First-principles data

## MgGeO3 (Cmcm), on the lattice of MgSiO3
DD-r2SCANH results
calculated electronic band gap: 7.84 eV
measured: unstrained MgGeO3 (Pbca): optical gap 5.68 eV (polycrystal, 295 K, diffuse reflectance)

## Ba1 Cr1 O6 Sr1 Ta1 (F4̄3m, cubic), at 8 GPa
mTASK results
remark: not the ground state
largest atomic spin magnetic moment: 3.000 μB

## In1 O2 V1 (R3̄m, rhombohedral), +1.5% shear strain between [0001] and [1-100]
PET-OMat-S (machine-learned potential) results
remark: without LO-TO splitting
highest Γ-point phonon frequency: 523 cm^-1

## Cd4 S5 Sn1 (I4/mmm, tetragonal)
HSEsol results
volume: 20.3 Å³/atom

## Ga2 In1 Se2 Te1 (P3m1, trigonal)
rVV10 results
volume: 29.3 Å³/atom

## Rb2CdF2Cl2 (I4/mmm), at 3 GPa
vdW-DF3-opt2 results
volume: 21.7 Å³/atom

## M'-type yttrium orthotantalate, +1% biaxial strain in the (100) plane
CAM-B3LYP results
calculated electronic band gap: 8.91 eV
measured: YTaO4 (P2/c): optical gap 5.1 eV (at an unstated temperature, from absorption and luminescence, on a powder)

## C1 Sn7 (P4̄3m, cubic)
GFN1-xTB (tight binding) results
lowest q = 0 optical phonon frequency ν_opt (minus sign if imaginary): -66.65 cm^-1

## Ru1 Sn2 (I4/mcm, tetragonal)
WC results
N(E) within ~0.4 eV of EF: 0.681 states/eV per atom

## Fe1 Pt1 Rh1 V1 (Pmmm, orthorhombic), +1% uniaxial strain along [001]
r2SCAN+rVV10 results
remark: doubtful
N(E) within ~0.2 eV of EF: 0.504 states/eV per atom
average vF: 3.922 10⁵ m/s
near-EF spin polarization: -75.69 %
largest atomic spin magnetic moment: 3.159 μB

## Ag1 Mg3 Zn2 (Amm2, orthorhombic)
HSE06 results
volume: 18.2 Å³/atom

## Co1 Hf5 (P4/mmm, tetragonal)
PBEsol results
volume: 19.3 Å³/atom

## Al1 Au2 Ca1 Ga1 (I4̄m2, tetragonal)
r²SCAN results
remark: doubtful: two programs disagree under PBEsol
lattice parameter c: 11.64 Å

## Bi1 Na2 S4 Sc1 (P2/m, monoclinic)
AK13 results
mean high-frequency relative permittivity: 5.537
static refractive index n(0) averaged over directions: 2.353

## Br3 Cl1 Sb4 Se4 (Cm, monoclinic)
r2SCAN+D3(BJ) results
volume: 29.5 Å³/atom

## Sc2Ga3N5 (Imm2)
MACE-MPA-0 (machine-learned potential) results
isotropic shear modulus μ (Hill approximation): 55.27 GPa
VRH-averaged elastic modulus E: 146.5 GPa
νH: 0.325
longitudinal wave velocity of the polycrystalline aggregate: 6.685 km/s
vt (polycrystal): 3.401 km/s
Debye temperature derived from elastic moduli: 484.7 K